{"compound": "Cu5As2", "space_group": "Ibam", "method": "DFT (r2SCAN)", "mean ε2 of the transitions between bands from 800 to 2500 nm": 20.8, "mean absorption of a small sphere in water from 700 to 1350 nm [μm² per μm³]": 7.6, "mean absorption of a small sphere in water from 400 to 700 nm [μm² per μm³]": 11.6}
{"compound": "Sc-Mo compound Sc2Mo", "space_group": "C2/m, #12", "method": "DFT (r2SCAN)", "bulk modulus [GPa]": 79}
{"compound": "Y-Ta-Ga compound YTa2Ga4", "space_group": "I4/mmm, #139", "system": "compare: mixture", "method": "BEEF-vdW", "formation energy in BEEF-vdW [eV per atom]": -0.363, "spread of the formation energy over BEEF-vdW's ensemble [eV per atom]": 0.110, "spread of the energy above the mixture of its competing phases [meV per atom]": 15, "share of the ensemble in which it lies below the mixture of its competing phases [%]": 6}
{"compound": "NdPa2O6 (neodymium protactinium oxide)", "space_group": "P-3m1, #164", "method": "hybrid DFT (HSE06)", "energy of formation [eV/atom]": -3.79}
{"compound": "Sr4V4O11", "space_group": "Pm", "method": "time-dependent r²SCAN", "main peak of electron energy loss by TDDFT [eV]": 30.9}
{"compound": "Ba2GeO4", "space_group": "I4/mmm, #139", "method": "r²SCAN0", "volume [Å³/atom]": 14.6}
{"compound": "KNO2", "space_group": "Cm, #8", "method": "hybrid DFT (HSE06)", "calculated least direct gap [eV]": 4.47}
{"compound": "PtTeBr2", "space_group": "P-1, #2", "method": "HSE06, with r²SCAN's spin-orbit correction", "calculated band gap in the photodiode [eV]": 1.12}
{"compound": "Sr-Mg-In compound Sr3Mg6In5", "space_group": "Immm, #71", "method": "linear response in r²SCAN", "electron-phonon coupling λ": 0.57}
{"compound": "Cu4TiTe4 (copper titanium telluride)", "space_group": "I-42m, #121", "method": "DD-r²SCANH with spin-orbit coupling", "excess of the least direct gap over the band gap by DD-r2SCANH [eV]": 0.24}
{"compound": "Ba3SrMo4O16 (barium strontium molybdenum oxide)", "space_group": "P1, #1", "method": "r²SCAN+U", "energy of formation [eV/atom]": -2.66}
{"compound": "Na2Mg3Mo4O16 (sodium magnesium molybdenum oxide)", "space_group": "P1, #1", "method": "r²SCAN, without spin-orbit coupling, over all directions", "mean electron mass [m_e]": 36.09}
{"compound": "Hg3ZnTe4 (mercury zinc telluride)", "space_group": "I-42m, #121", "method": "r²SCAN+rVV10", "density [g/cm³]": 7.43, "energy above competing phases [meV/atom]": 4, "cohesive energy [eV/atom]": 1.99}
{"compound": "ScCrOSe2", "space_group": "Pnma, #62", "method": "DFT (r2SCAN)", "volume [Å³/atom]": 17.4}
{"compound": "HfSi2", "space_group": "P6222", "method": "DFT (r2SCAN)", "net moment [μB/atom]": 0.00}
{"compound": "ZnMnTi2O6", "space_group": "R3", "method": "r²SCAN+U", "largest atomic moment [μB]": 4.13, "magnetisation [T]": 0.00, "lead of parallel spins over the best other order [meV per magnetic atom]": -6}
{"compound": "Al2Si2O7", "space_group": "C2/c", "method": "r²SCAN, of the electrons alone, at long wavelengths", "refractive index": 1.646, "birefringence": 0.014, "lab value": "Al2Si2O7 (high-pressure phase): refractive index = 1.757 (at 589 nm, mean index, synthesised above about 100 kbar, possible OH content)"}
{"compound": "PrAsTe", "space_group": "Pnma", "method": "DFT (r2SCAN)", "electronic permittivity by r2SCAN": 17.93}
{"compound": "cubic In2O3", "method": "Meep, on r²SCAN with the gap of HSE06", "wire-grid extinction ratio at 248 nm [dB]": 7.2, "wire-grid transmittance at 248 nm [%]": 73}
{"compound": "ThO2 (thorium oxide)", "space_group": "Fm-3m, #225", "method": "hybrid DFT (HSE06)", "calculated least direct gap [eV]": 6.23, "calculated band gap with spin-orbit coupling [eV]": 6.11, "density [g/cm³]": 10.09, "energy above competing phases [meV/atom]": -356, "lab value": "band gap = 5.5 eV (approximate), band gap = 5.4 eV (fluorite (cubic), single crystal, spectroscopic ellipsometry), density = 10 g/cm³ (fluorite, theoretical density)"}
{"compound": "Sr4Cu2O7 (strontium copper oxide)", "space_group": "Cmmm, #65", "method": "r²SCAN+rVV10", "density [g/cm³]": 4.64, "energy above competing phases [meV/atom]": 145, "cohesive energy [eV/atom]": 4.88}
{"compound": "MgZnGe2As4", "space_group": "I-4", "method": "DD-r²SCANH with spin-orbit coupling", "excess of the least direct gap over the band gap by DD-r2SCANH [eV]": 0.00}
{"compound": "ZrPt", "space_group": "Pm-3m", "method": "DFT (r2SCAN)", "volume [Å³/atom]": 18.7, "lab value": "volume = 18.13 Å³/atom (diffraction)"}
{"compound": "Sr-Ga compound Sr3Ga", "space_group": "P63/m, #176", "method": "Meep, on r²SCAN", "wire-grid extinction ratio at 365 nm [dB]": 12.8, "wire-grid transmittance at 365 nm [%]": 56}
{"compound": "TiNiIr2", "space_group": "P4/mmm", "method": "Ziman's formula (on r²SCAN's electron-phonon coupling, with PBEsol's spin-orbit correction)", "rise of the phonon-limited resistivity with temperature at 300 K in r2SCAN, with any correction for spin-orbit coupling [% per K]": 0.368}
{"compound": "Cu3SbTe4", "space_group": "I-42m, #121", "method": "DFT (r2SCAN)", "free path beyond which half of the heat is carried at 300 K by the Boltzmann equation in r2SCAN [nm]": 72.6, "share of the heat-carrying phonons' scattering that is by four-phonon collisions at 300 K by the Boltzmann equation in r2SCAN [%]": 15.4}
{"compound": "BeSiAsP", "space_group": "Cc, #9", "method": "Boltzmann equation in r²SCAN+rVV10", "share of the lattice thermal conductivity that is tunnelling between modes at 300 K by the Boltzmann equation in r2SCAN [%]": 0.00, "ratio of the best direction's lattice thermal conductivity to the worst's at 300 K by the Boltzmann equation in r2SCAN": 1.09, "lattice thermal conductivity in its worst direction at 300 K by the Boltzmann equation in r2SCAN [W/(m K)]": 76.20, "mean width of the phonons, as a share of their frequency, at 300 K by the Boltzmann equation in r2SCAN [%]": 0.30, "mean lattice thermal conductivity in r2SCAN with dispersion forces at 300 K [W/(m K)]": 78.7}
{"compound": "Ta-Ir compound Ta8Ir", "space_group": "I4/mmm, #139", "method": "r²SCAN+rVV10", "shear modulus [GPa]": 70, "Young's modulus [GPa]": 190}
{"compound": "RbSmSe4", "space_group": "P4/nbm", "method": "r²SCAN+rVV10", "remark": "4f levels left out", "calculated band gap [eV]": 0.80}
{"compound": "Tl2SeS", "space_group": "Fmmm", "method": "HSE06+D3", "calculated least direct gap [eV]": 1.13, "density [g/cm³]": 8.31, "energy above competing phases [meV/atom]": 5}
{"compound": "NaAg3O2 (sodium silver oxide)", "space_group": "Ibam, #72", "method": "r²SCAN, harmonic", "top of the phonon spectrum by r2SCAN [cm⁻¹]": 544, "lowest phonon among the waves that double the cell (negative if imaginary) by r2SCAN [cm⁻¹]": 29, "ratio of the lowest phonon gap's upper edge to its lower (1 if there is no gap) by r2SCAN": 1.09, "root-mean-square displacement of Ag along one axis at 0 K by r2SCAN [Å]": 0.0466, "mean frequency of Ag's vibrations by r2SCAN [cm⁻¹]": 105, "mean force constant of Ag by r2SCAN [N/m]": 126}
{"compound": "CaF2-type NiSi2", "method": "DFT (r2SCAN)", "bulk modulus [GPa]": 163}